Calculated properties

compound & space group & system & experiment & method & computed bandgap [eV] \\
\hline
V₃Mo₂ & R-3m, rhombohedral & (11-20) surface, t_film = 6.3 Å & - & HSE06 & 0.0 \\
InGa₂BAs₄ & Cm, monoclinic & - & - & LDA & 0.0 \\
M'-LuTaO₄ & - & - & - & HSE06 & 5.7 \\
ordered WS₁.₄Se₀.₆ & Cm, monoclinic & ultrathin sheet, 2-layer stack & WS1.4Se0.6 (alloy, P63/mmc): optical gap 1.81 eV (1 layer, micro-photoluminescence peak) & r2SCAN+D3(BJ)-ATM+SOC & 1.4 \\